## tetragonal SrCo2P2 (No. 139), uniaxial [001] strain of +1.6%
DFT (LDA) results
density of states within about 0.2 eV of the Fermi energy: 0.897 states/eV per atom
maximum local spin moment: 0.000 μB

## monoclinic Li2N3 (No. 12)
SCAN results
density of states within about 0.2 eV of the Fermi energy: 0.071 states/eV per atom

## TiPtSSe3 (P3m1)
PBE+D3(BJ) results
remark: doubtful
density of states within about 0.2 eV of the Fermi energy: 0.309 states/eV per atom

## AsTe (Fm-3m), +0.8% uniaxial strain along [111]
WC results
remark: doubtful
density of states within about 0.2 eV of the Fermi energy: 0.576 states/eV per atom
average electron speed at the Fermi level: 14.33 10⁵ m/s

## PdPtTe2 (P-3m1)
DFT-PBE results
density of states within about 0.2 eV of the Fermi energy: 0.532 states/eV per atom
average electron speed at the Fermi level: 5.612 10⁵ m/s

## monoclinic NiCuAl5 (No. 8)
DFT-r2SCAN results
density of states within about 0.2 eV of the Fermi energy: 0.317 states/eV per atom

## bcc potassium, at 3 GPa
DFT-PBE results
density of states within about 0.2 eV of the Fermi energy: 0.679 states/eV per atom
average electron speed at the Fermi level: 8.014 10⁵ m/s
direction-averaged ωp: 4.724 eV
directionally averaged resistivity–mean free path product: 17.34 10⁻¹⁶ Ω m²
measured: K (Im-3m) at ambient pressure: plasma energy = 3.84 eV (300 K, extrapolated from infrared, Drude fit from infrared)

## rhombohedral RuIr (No. 166), under +3.6% shear between [0001] and [1-100]
DFT-PBEsol results
density of states within about 0.2 eV of the Fermi energy: 0.899 states/eV per atom
average electron speed at the Fermi level: 6.991 10⁵ m/s
energy difference ΔE with respect to the unstrained lattice: 12.59 meV/atom
shear stress: 8.051 GPa

## PbGe2C (R3m), +0.8% biaxial strain in the (11-20) plane
DFT (LDA) results
density of states within about 0.2 eV of the Fermi energy: 0.063 states/eV per atom
energy difference ΔE with respect to the unstrained lattice: 1.516 meV/atom
average of the two in-plane principal stresses (tension taken as positive): 1.504 GPa

## orthorhombic NiCu (No. 65)
DFT-r2SCAN results
remark: doubtful
density of states within about 0.2 eV of the Fermi energy: 0.846 states/eV per atom

## rhombohedral CdAc4HgGe2 (No. 166)
DFT-PBEsol results
density of states within about 0.2 eV of the Fermi energy: 0.966 states/eV per atom

## trigonal Cu2AsCl (No. 156)
DFT-PBEsol results
density of states within about 0.2 eV of the Fermi energy: 0.375 states/eV per atom
average electron speed at the Fermi level: 4.986 10⁵ m/s

## SnCdS2 (P4/mmm)
r²SCAN+rVV10 results
density of states within about 0.2 eV of the Fermi energy: 0.156 states/eV per atom
shear modulus (VRH average): 32.90 GPa
E_VRH: 85.43 GPa
c11: 112.9 GPa
c12: 67.50 GPa
c13: 31.97 GPa

## tetragonal In3PSb2 (No. 139), uniaxial [001] strain of -0.8%
DFT-PBE results
density of states within about 0.2 eV of the Fermi energy: 0.612 states/eV per atom
energy difference ΔE with respect to the unstrained lattice: 0.384 meV/atom
axial stress under uniaxial loading (tensile positive): -0.565 GPa

## monoclinic Bi3Sb (No. 8)
DFT-PBE results
remark: doubtful
density of states within about 0.2 eV of the Fermi energy: 0.090 states/eV per atom

## hcp ruthenium, +0.75% biaxial strain parallel to (10-10)
DFT-PBE results
density of states within about 0.2 eV of the Fermi energy: 0.858 states/eV per atom
average electron speed at the Fermi level: 6.195 10⁵ m/s
energy difference ΔE with respect to the unstrained lattice: 3.076 meV/atom
average of the two in-plane principal stresses (tension taken as positive): 4.870 GPa

## rock-salt NbC (Fm-3m)
DFT-PBEsol results
density of states within about 0.2 eV of the Fermi energy: 0.360 states/eV per atom
average electron speed at the Fermi level: 8.205 10⁵ m/s

## tetragonal Sr2TiCrO6 (No. 123)
DFT-r2SCAN results
density of states within about 0.2 eV of the Fermi energy: 0.316 states/eV per atom
spin polarisation in the vicinity of the Fermi level: 100 %
maximum local spin moment: 1.671 μB

## tetragonal NaLaRu2O6 (No. 123)
DFT-r2SCAN results
density of states within about 0.2 eV of the Fermi energy: 0.706 states/eV per atom
maximum local spin moment: 0.000 μB

## orthorhombic TaW (No. 65), +2.4% biaxial strain parallel to (001)
rev-vdW-DF2 results
density of states within about 0.2 eV of the Fermi energy: 0.723 states/eV per atom
average electron speed at the Fermi level: 6.589 10⁵ m/s
energy difference ΔE with respect to the unstrained lattice: 18.84 meV/atom
average of the two in-plane principal stresses (tension taken as positive): 7.534 GPa

## InB3N2As2 (R3m), on the lattice of GaB3N2As2
DFT-PBEsol results
remark: doubtful
density of states within about 0.2 eV of the Fermi energy: 0.119 states/eV per atom

## hexagonal La3In (No. 194), -1.2% biaxial strain parallel to (10-10)
DFT-PBEsol results
density of states within about 0.2 eV of the Fermi energy: 1.274 states/eV per atom
energy difference ΔE with respect to the unstrained lattice: 1.839 meV/atom
average of the two in-plane principal stresses (tension taken as positive): -0.875 GPa

## delta-hafnium nitride
DFT-PBEsol results
density of states within about 0.2 eV of the Fermi energy: 0.304 states/eV per atom
average electron speed at the Fermi level: 10.93 10⁵ m/s
shear modulus (VRH average): 168.3 GPa
E_VRH: 423.8 GPa
c11: 655.3 GPa
c12: 111.5 GPa
measured: shear modulus = 202 GPa (cubic), Young's modulus = 464 GPa (NaCl type), C11 = 679 GPa (295 K, neutron scattering), C12 = 119 GPa (rock salt)

## Pt3Zn5 (Pmm2), -0.75% biaxial strain in the (001) plane
optB88-vdW results
density of states within about 0.2 eV of the Fermi energy: 0.324 states/eV per atom